Ba2MgUO6 (space group Fm-3m); DFT (r2SCAN); shear elastic modulus 62 GPa; modulus of elasticity 158 GPa
Sr15RhGe16O48 (space group Fmm2); r²SCANh; calculated VBM–CBM gap 1.86 eV
Ca6Sn2O (space group Fm-3m); DFT (r2SCAN); mass per unit volume 3.45 g/cc; energy relative to competing phases 30 meV per atom; cohesive energy E_c 3.66 eV atom⁻¹
YWN3 (space group C2/c), (010)-oriented surface; DFT (r2SCAN); specific surface energy 1.26 J m-2
La5Au2As (space group Pbam); r²SCAN+rVV10; maximum local moment m_max 0.13 Bohr magnetons; μ_0M_s 0.00 T; abs((N_↑ − N_↓)/(N_↑ + N_↓)) at E_F 0.00 %
ZrOsH3 (space group Cmcm); r²SCAN+rVV10; total magnetic moment per atom 0.00 Bohr magnetons per atom
SrCa4O5 (space group R-3m); hybrid DFT (HSE06); calculated minimum vertical gap between the valence and conduction bands 5.40 eV
Ag2CuFeO4 (space group C2/m); r²SCAN+U; total magnetic moment per atom 0.07 Bohr magnetons per atom
ScRhSi2 (space group Pnma), (010)-oriented surface; DFT (r2SCAN); specific surface energy 1.77 J m-2
Sr2PdGe (space group Amm2); DFT (r2SCAN); cell volume per atom 29.0 A^3/atom
LiSbSe2 (space group C2/c); r²SCAN+rVV10; shear elastic modulus 17 GPa; modulus of elasticity 41 GPa
FeSi-type ReSi; DFT-PBEsol; total magnetic moment per atom 0.00 Bohr magnetons per atom
LaCu3Fe4O12 (space group Im-3); DFT (r2SCAN); cell volume per atom 9.9 A^3/atom [measured: volume 10.25 Å³/atom (300 K, diffraction)]
SrLa8MgSi6O26 (space group P3), (10-12)-oriented surface; DFT (r2SCAN); specific surface energy 1.10 J m-2
InGa2AlO6 (space group Cm); hybrid DFT (HSE06); cell volume per atom 11.1 A^3/atom
AgBi24Te23Se24 (space group P1); r²SCAN+rVV10; mass per unit volume 7.20 g/cc; energy relative to competing phases 62 meV per atom; cohesive energy E_c 2.86 eV atom⁻¹; density of states at the Fermi level 0.10 per eV per atom
SrPd2Tl2 (space group Pnma); hybrid DFT (HSE06); calculated VBM–CBM gap 0.00 eV
Ir2Ge5 (space group C2/c), O at an interstitial site; DFT (r2SCAN); single-atom oxygen binding energy in the host 1.03 eV; volume occupied by a single inserted O atom 8.9 Å3; M_tot(host cell + one O atom) − M_tot(host cell) 0.00 Bohr magnetons
Ba2CdCl6 (space group P2_1/c); r²SCAN+U, at the ground state's structure; Ce(III) 5d level depth below E_C (est.) 1.27 eV
Zr3Zn (space group I4/mmm), (101) surface; DFT (r2SCAN); specific surface energy 1.81 J m-2
pyrochlore Tb2Ti2O7; HSEsol; cell volume per atom 11.4 A^3/atom
AgAl5Se8 (space group P-42m); hybrid DFT (HSE06); calculated minimum vertical gap between the valence and conduction bands 2.58 eV
BiGa2S4 (space group P4/nnc), (100) surface; r²SCAN+rVV10; electron affinity χ from a semilocal functional 3.93 eV; semi-local DFT ionization potential (IP) 6.77 eV
Bi15Mg32PO72 (space group P3); DFT (r2SCAN); total magnetic moment per atom 0.00 Bohr magnetons per atom